Calculations on Li2CdGeO4 [I-4, tetragonal] with r²SCAN yield a m*_DOS,e of 0.41 m₀, a lightest principal electron mass of 0.41 m₀, a heaviest principal electron mass of 0.42 m₀, an energy separation to the next conduction band at the CBM of 3.82 eV, a DOS effective mass m_d* for holes of 6.37 m₀ and a smallest principal effective mass of holes of 2.01 m₀. Calculations on LiNbO2 [P6_3/mmc, hexagonal] with r²SCAN yield a m*_DOS,e of 5.53 m₀, a lightest principal electron mass of 2.08 m₀, a heaviest principal electron mass of 6.85 m₀, an energy separation to the next conduction band at the CBM of 0.00 eV, a DOS effective mass m_d* for holes of 0.81 m₀ and a smallest principal effective mass of holes of 0.54 m₀. Calculations on SrSc2Te4 [P2/m, monoclinic] with r2SCAN+rVV10 yield a m*_DOS,e of 0.75 m₀, a lightest principal electron mass of 0.30 m₀, a heaviest principal electron mass of 4.14 m₀, an energy separation to the next conduction band at the CBM of 0.83 eV, a DOS effective mass m_d* for holes of 0.43 m₀ and a smallest principal effective mass of holes of 0.17 m₀. Calculations on CaMg5Sb2As2 [P-3m1, trigonal] with r2SCAN+rVV10 yield a m*_DOS,e of 1.58 m₀, a lightest principal electron mass of 0.28 m₀, a heaviest principal electron mass of 1.12 m₀, an energy separation to the next conduction band at the CBM of 0.68 eV, a DOS effective mass m_d* for holes of 1.66 m₀ and a smallest principal effective mass of holes of 0.43 m₀. With r2SCAN+rVV10, we obtain for CuI-V a m*_DOS,e of 0.23 m₀, a lightest principal electron mass of 0.23 m₀, a heaviest principal electron mass of 0.25 m₀, an energy separation to the next conduction band at the CBM of 1.39 eV, a DOS effective mass m_d* for holes of 1.90 m₀ and a smallest principal effective mass of holes of 0.64 m₀. Measurements on CuI (F-43m) find an electron mass of 0.3 m_e (quoted handbook value) and a hole mass of 1.4 m_e (from emission band temperature shift, exciton-electron collision emission). Calculations on RbSc5Te8 [C2/m, monoclinic] with r2SCAN+rVV10 yield a m*_DOS,e of 1.85 m₀, a lightest principal electron mass of 0.50 m₀, a heaviest principal electron mass of 1.65 m₀, an energy separation to the next conduction band at the CBM of 0.53 eV, a DOS effective mass m_d* for holes of 0.42 m₀ and a smallest principal effective mass of holes of 0.18 m₀. Calculations on anti-Ruddlesden-Popper Ba4Sb2O [I4/mmm] with r²SCAN yield a m*_DOS,e of 0.30 m₀, a lightest principal electron mass of 0.20 m₀, a heaviest principal electron mass of 0.85 m₀, an energy separation to the next conduction band at the CBM of 0.54 eV, a DOS effective mass m_d* for holes of 1.08 m₀ and a smallest principal effective mass of holes of 0.27 m₀. Calculations on RhPS [P2_13, cubic] with r2SCAN+rVV10 yield a m*_DOS,e of 9.04 m₀, a lightest principal electron mass of 1.54 m₀, a heaviest principal electron mass of 1.54 m₀, an energy separation to the next conduction band at the CBM of 0.52 eV, a DOS effective mass m_d* for holes of 2.49 m₀ and a smallest principal effective mass of holes of 0.45 m₀. With r2SCAN+rVV10, we obtain for ordered Cd0.5Zn0.5SiAs2 [I-4, tetragonal] a m*_DOS,e of 0.13 m₀, a lightest principal electron mass of 0.13 m₀, a heaviest principal electron mass of 0.18 m₀, an energy separation to the next conduction band at the CBM of 0.15 eV, a DOS effective mass m_d* for holes of 0.59 m₀ and a smallest principal effective mass of holes of 0.36 m₀. Calculations on LiSr2Fe2N3 [C2/c, monoclinic] with r²SCAN yield a m*_DOS,e of 4.09 m₀, a lightest principal electron mass of 0.66 m₀, a heaviest principal electron mass of 7.03 m₀, an energy separation to the next conduction band at the CBM of 0.46 eV, a DOS effective mass m_d* for holes of 1.76 m₀ and a smallest principal effective mass of holes of 0.39 m₀. Calculations on Li4FeSb2 [P4_222, tetragonal] with r²SCAN yield a m*_DOS,e of 3.91 m₀, a lightest principal electron mass of 1.77 m₀, a heaviest principal electron mass of 2.10 m₀, an energy separation to the next conduction band at the CBM of 0.29 eV, a DOS effective mass m_d* for holes of 0.83 m₀ and a smallest principal effective mass of holes of 0.33 m₀. Calculations on PbHgO2 [Pnma, orthorhombic] with r2SCAN+rVV10 yield a m*_DOS,e of 3.33 m₀, a lightest principal electron mass of 0.81 m₀, a heaviest principal electron mass of 1.26 m₀, an energy separation to the next conduction band at the CBM of 0.19 eV, a DOS effective mass m_d* for holes of 4.89 m₀ and a smallest principal effective mass of holes of 1.30 m₀. With r2SCAN+rVV10, we obtain for Cs2ZrO3 [Cmcm, orthorhombic] a m*_DOS,e of 1.04 m₀, a lightest principal electron mass of 0.66 m₀, a heaviest principal electron mass of 3.36 m₀, an energy separation to the next conduction band at the CBM of 0.98 eV, a DOS effective mass m_d* for holes of 7.07 m₀ and a smallest principal effective mass of holes of 1.96 m₀. With r²SCAN, we obtain for chalcopyrite ZnGeP2 [I-42d, tetragonal] a m*_DOS,e of 1.12 m₀, a lightest principal electron mass of 0.32 m₀, a heaviest principal electron mass of 0.48 m₀, an energy separation to the next conduction band at the CBM of 0.37 eV, a DOS effective mass m_d* for holes of 0.53 m₀ and a smallest principal effective mass of holes of 0.37 m₀. Experiment gives it a hole mass of 0.5 m_e (260 to 430 K, transport). With r2SCAN+rVV10, we obtain for MnSbSe2Cl [C2/m, monoclinic] a m*_DOS,e of 0.47 m₀, a lightest principal electron mass of 0.18 m₀, a heaviest principal electron mass of 0.94 m₀, an energy separation to the next conduction band at the CBM of 0.66 eV, a DOS effective mass m_d* for holes of 1.87 m₀ and a smallest principal effective mass of holes of 0.42 m₀. With r²SCAN, we obtain for scheelite-type BaMoO4 [I41/a] a m*_DOS,e of 4.61 m₀, a lightest principal electron mass of 2.29 m₀, a heaviest principal electron mass of 22.81 m₀, an energy separation to the next conduction band at the CBM of 0.16 eV, a DOS effective mass m_d* for holes of 9.29 m₀ and a smallest principal effective mass of holes of 3.54 m₀. With r2SCAN+rVV10, we obtain for Hg3(BO3)2 [R-3c] a m*_DOS,e of 1.38 m₀, a lightest principal electron mass of 1.05 m₀, a heaviest principal electron mass of 2.13 m₀, an energy separation to the next conduction band at the CBM of 1.97 eV, a DOS effective mass m_d* for holes of 13.95 m₀ and a smallest principal effective mass of holes of 2.70 m₀. Calculations on CaMg2Sb2 [P-3m1] with r2SCAN+rVV10 yield a m*_DOS,e of 1.10 m₀, a lightest principal electron mass of 0.24 m₀, a heaviest principal electron mass of 1.30 m₀, an energy separation to the next conduction band at the CBM of 1.72 eV, a DOS effective mass m_d* for holes of 0.41 m₀ and a smallest principal effective mass of holes of 0.15 m₀. With r2SCAN+U+rVV10, we obtain for ilmenite-type NaMnCl3 a m*_DOS,e of 14.43 m₀, a smallest splitting between the lowest and next conduction bands near the conduction band minimum of 0.00 eV, a lightest principal electron mass of 5.25 m₀, an energy separation to the next conduction band at the CBM of 0.10 eV, a DOS effective mass m_d* for holes of 9.57 m₀ and a smallest separation ΔE_min to the next band for near-edge hole states of 0.00 eV. With r2SCAN+rVV10, we obtain for As4S [Pmma, orthorhombic] a m*_DOS,e of 0.46 m₀, a lightest principal electron mass of 0.25 m₀, a heaviest principal electron mass of 0.31 m₀, an energy separation to the next conduction band at the CBM of 0.71 eV, a DOS effective mass m_d* for holes of 0.73 m₀ and a smallest principal effective mass of holes of 0.26 m₀. With r2SCAN+rVV10, we obtain for HgMnS2 [R3m] a m*_DOS,e of 0.18 m₀, a lightest principal electron mass of 0.16 m₀, a heaviest principal electron mass of 0.23 m₀, an energy separation to the next conduction band at the CBM of 1.91 eV, a DOS effective mass m_d* for holes of 1.60 m₀ and a smallest principal effective mass of holes of 0.61 m₀. Calculations on KLaCd2O4 [P-3m1, trigonal] with r²SCAN yield a m*_DOS,e of 0.35 m₀, a lightest principal electron mass of 0.28 m₀, a heaviest principal electron mass of 0.61 m₀, an energy separation to the next conduction band at the CBM of 1.06 eV, a DOS effective mass m_d* for holes of 3.40 m₀ and a smallest principal effective mass of holes of 1.29 m₀. With r2SCAN+rVV10, we obtain for AgI [F-43m] a m*_DOS,e of 0.20 m₀, a lightest principal electron mass of 0.21 m₀, a heaviest principal electron mass of 0.21 m₀, an energy separation to the next conduction band at the CBM of 4.53 eV, a DOS effective mass m_d* for holes of 2.12 m₀ and a smallest principal effective mass of holes of 0.81 m₀. In experiments on AgI (phase not stated), the electron mass is 0.53 m_e (weighted average over directions). Calculations on MgAl2Te4 [R-3m] with r2SCAN+rVV10 yield a m*_DOS,e of 1.39 m₀, a lightest principal electron mass of 0.28 m₀, a heaviest principal electron mass of 0.58 m₀, an energy separation to the next conduction band at the CBM of 0.34 eV, a DOS effective mass m_d* for holes of 5.75 m₀ and a smallest principal effective mass of holes of 1.15 m₀.